DFT-PBE run on SnGeO4 [Cmmm], (100) surface, 13.1 Å film finished: surface energy σ = 0.9 J m-2
DFT-PBEsol run on rhombohedral KNaI2 [#166], (11-20) surface plane, film thickness 4.7 Å finished: mean nearest-neighbour distance = 3.106 Å, film thickness measured between the outermost atomic centers = 2.534 Å, minimum distance between any two atoms = 3.020 Å
DFT (LDA) run on monoclinic LaYNb2O8 [#5], Mo atom occupying a Nb lattice site (site 2 of 2), 1 of 4 replaced finished: net spin magnetisation per cell = 1 μ_B
DFT (r2SCAN) run on monoclinic InScN2 [#8] finished: a-axis length = 12.53 Å, cell length b = 3.551 Å, c = 8.254 Å
DFT-PBE run on MgGeN2 [P3m1], (11-20) surface, 6.5 Å film finished: mean nearest-neighbour distance = 1.862 Å, film thickness measured between the outermost atomic centers = 5.262 Å, minimum distance between any two atoms = 1.743 Å
SCAN run on rhombohedral GaAl3O6 [#146] finished: calculated max. energy gap near E_F = 5.567 eV, calculated HOMO-LUMO gap = 5.567 eV [lab value: GaAl3O6 (alloy, R-3c): band gap = 7.88 eV (film, XPS energy-loss onset)]
HSE06@PBE run on orthorhombic CdZn3Se3Te [#25] finished: calculated bandgap energy = 1.5 eV
HSEsol run on rutile TiO2 [P42/mnm], (001) surface, 7.4 Å film finished: VBM depth below vacuum = 6.7 eV [lab value: ionisation energy = 7.57 eV (single crystal, (001) face, UPS work function plus XPS valence-band edge)]